DFT results

When WNb2TaC2 (P3m1, #156) (-1% biaxial strain in the (0001) plane) is calculated with MACE-MPA-0 (machine-learned potential), the average volume per atom is 13 Å³ per atom.
When LaAg2Mg (Fm-3m, #225) is calculated with vdW-DF-C09, the average volume per atom is 23 Å³ per atom.
When CdGe2SnO5 (P3m1) is calculated with DFT (LDA) (remark: doubtful: it relaxed to a cell whose proportions differ from the given one's by over 8%), the average volume per atom is 14 Å³ per atom.
When NbHfTiN3 (P3m1, #156) is calculated with DFT (r2SCAN), the average volume per atom is 11 Å³ per atom.
We ran DFT (r2SCAN) on Si7Ge (P-43m, #215) and found that its average volume per atom is 20 Å³ per atom.
In the lab, MgS (Fm-3m) shows a volume of 17.61 Å³/atom (diffraction). When wurtzite magnesium sulfide (P6_3mc, #186) is calculated with DFT (PBEsol), the average volume per atom is 23 Å³ per atom.
We ran DFT (PBE) on L12 Ni3Pt (Pm-3m, #221) (at 8 GPa) and found that its average volume per atom is 12 Å³ per atom.
When VNbRu2N4 (Cm, #8) is calculated with DFT (PBE), the average volume per atom is 10 Å³ per atom.
Experiment gives LiRhGa2 (Fm-3m) a volume of 13.55 Å³/atom (diffraction). When LiRhGa2 (Fm-3m) is calculated with DFT (PBEsol), the average volume per atom is 13 Å³ per atom.
We ran DFT (PBE) on PdPtF8 (C2, #5) (+0.5% uniaxial strain along [100]) and found that its average volume per atom is 14 Å³ per atom.
In the lab, Sc (P63/mmc) shows a volume of 25.00 Å³/atom (diffraction). When hcp scandium (P6_3/mmc, #194) is calculated with SevenNet-0 (machine-learned potential), the average volume per atom is 25 Å³ per atom.
We ran DFT (LDA) on Al3InO6 (R3, #146) and found that its average volume per atom is 9 Å³ per atom.
As measured, CdS (F-43m) has a volume of 24.81 Å³/atom (diffraction). When rock-salt CdS (Fm-3m) is calculated with DFT (PBE), the average volume per atom is 21 Å³ per atom.
In experiments on TiPd (Pm-3m), the volume is 16.08 Å³/atom (diffraction). When B2 TiPd (Pm-3m) is calculated with DFT (r2SCAN), the average volume per atom is 16 Å³ per atom.
We ran DFT (PBE) on GaNaSeTe (P4/mmm, #123) and found that its average volume per atom is 25 Å³ per atom.
When In3GaSe4 (P3m1) is calculated with PBE+D3(BJ), the average volume per atom is 28 Å³ per atom.
We ran SevenNet-0 (machine-learned potential) on Cd3F2Br4 (I4/mmm, #139) (+2.4% biaxial strain in the (001) plane) and found that its average volume per atom is 33 Å³ per atom.
As measured, LaFeO3 (Pnma) at ambient pressure has a volume of 12.11 Å³/atom (diffraction). We ran SevenNet-0 (machine-learned potential) on rhombohedral lanthanum ferrite (R-3c, #167) (at 2 GPa) and found that its average volume per atom is 12 Å³ per atom.
We ran MACE-MPA-0 (machine-learned potential) on NbVC2 (P-6m2, #187) and found that its average volume per atom is 11 Å³ per atom.
When Sn2GeSi (P-4m2, #115) is calculated with PET-MAD-S 1.6 (machine-learned potential), the average volume per atom is 28 Å³ per atom.
When GeSi4 (Cm, #8) (-0.5% biaxial strain in the (100) plane) is calculated with DFT (PBE), the average volume per atom is 21 Å³ per atom.
We ran MACE-MPA-0 (machine-learned potential) on Zn4SSeTe2 (P3m1) and found that its average volume per atom is 26 Å³ per atom.
In the lab, unstrained Sb2Se2Te (R3m) shows a volume of 28.79 Å³/atom (diffraction). We ran DFT (LDA) on Sb2Se2Te (R-3m, #166) (+1% biaxial strain in the (0001) plane) and found that its average volume per atom is 27 Å³ per atom.
When Fe2PBr (R-3m) is calculated with PET-OMat-S (machine-learned potential), the average volume per atom is 16 Å³ per atom.